First-principles data

PBEsol gives antifluorite potassium selenide a lattice constant a of 7.584 Å, a density of 2.393 g/cm³, a mean distance to the nearest neighbour of 3.284 Å and a mean distance from Se to its 8 nearest neighbours of 3.284 Å. In the lab, K2Se (Fm-3m) shows a = 7.692 Å (antifluorite) and a density of 2.29 g/cm³.

PET-MAD-S 1.6 (machine-learned potential) predicts that Hf2TiZrN4 [I-4m2] has an elastic constant C44 of 96.17 GPa, a Poisson's ratio (Hill average) of 0.251, a longitudinal speed of sound in a polycrystal of 6.326 km/s, a transverse speed of sound in a polycrystal of 3.646 km/s and an elastic Debye temperature of 536.7 K.

rSCAN gives YAlN2 [P3m1] ((0001) in-plane biaxial strain of +2%) an electron effective mass of 0.25 electron masses.

LDA gives marcasite FeS2 [Pnnm] (-1.5% uniaxial strain along [001]) a calculated smallest direct gap of 1.145 eV.

GLLB-SC gives rock-salt strontium telluride [Fm-3m] ((110) in-plane biaxial strain of +2.4%) a hole mass (harmonic mean over directions) of 0.417 m_e.

optB88-vdW predicts that CaSn [Cmcm] has a density of states within about 0.2 eV of the Fermi level of 0.504 states/eV per atom.

PET-MAD-S 1.6 (machine-learned potential) predicts that α-quartz silica [P3_121] has a volume of 12.7 Å³ per atom. In the lab, SiO2 (P3121) shows a volume of 12.54 Å³/atom (diffraction).

PBEsol predicts that fluorite-type PtSn2 ([111] axis strained uniaxially by -3%) has a volume of 22.2 Å³ per atom. Experimentally, unstrained PtSn2 (Fm-3m) has a volume of 22.25 Å³/atom (diffraction).